Computed values

Formula & Space group & System & Functional & Result & observed \\
\hline
galena (PbS) & Fm-3m & (110) surface, 4.2 Å film & PBEsol & theoretical band-gap energy 1.73 eV & bulk PbS (NaCl type, Fm-3m): band gap 0.42 eV \\
Cs2HfTiBr6 & P-3m1 & - & PET-OMat-S (machine-learned potential) & formation energy -1.48 eV/atom & - \\
Ba2TiMnSb4 & I-4m2 & - & PET-OMat-S (machine-learned potential) & lowest zone-center optical phonon frequency (negative if imaginary) -83.14 cm-1 & - \\
SrAg2Si2 & I4/mmm & - & PBE & lattice constant a 4.411 Å; c 10.54 Å & a = 4.38, c = 10.48 Å \\